Compound	Symmetry	Method	Calculated lowest direct bandgap [eV]	expt.
B3 AlSb	-	GLLB-SC	2.476	smallest direct gap 2.22 eV
AlInScN3	P3m1, #156	WC	2.200	-